BiSbTeSe2 (R3m)
functional: r²SCAN
calculated least direct gap: 0.75 eV
expt.: BiSbTeSe2 (tetradymite solid solution, R-3m): band gap 0.3 eV (77 K, scanning tunneling spectroscopy)